compound & symmetry & case & observed & functional & remark & enthalpy of formation [eV atom⁻¹] \\
\hline
InGa5As6 & P3m1 & - & - & DFT-PBEsol & - & -0.27 \\
palmierite-type Ba3Nb2O8 & R-3m & - & - & DFT-PBE & - & -3.01 \\
γ-AlH3 & - & - & formation enthalpy -7.1 kJ/mol (powder, DSC) & DFT-PBE & doubtful: it includes the strain energy of another functional's geometry & 0.00 \\
PtNiSi2 & P4mm & - & - & DFT-PBE & doubtful: it includes the strain energy of another functional's geometry & -0.46 \\
TiO2 & P3_221 & - & TiO2 (rutile, P42/mnm): formation enthalpy -944 kJ/mol (298.15 K) & DFT-PBEsol & - & -3.04 \\
Bi3Se4 & R-3m & sheet, 1 layer & - & DFT (LDA) & doubtful: it includes the strain energy of another functional's geometry & -0.30 \\
Pt4Tl2Bi3I3 & Cm & - & - & DFT-PBE & doubtful: it includes the strain energy of another functional's geometry & -0.26 \\
Cd2PbO4 & I4/mmm & - & - & DFT-PBE & - & -0.60 \\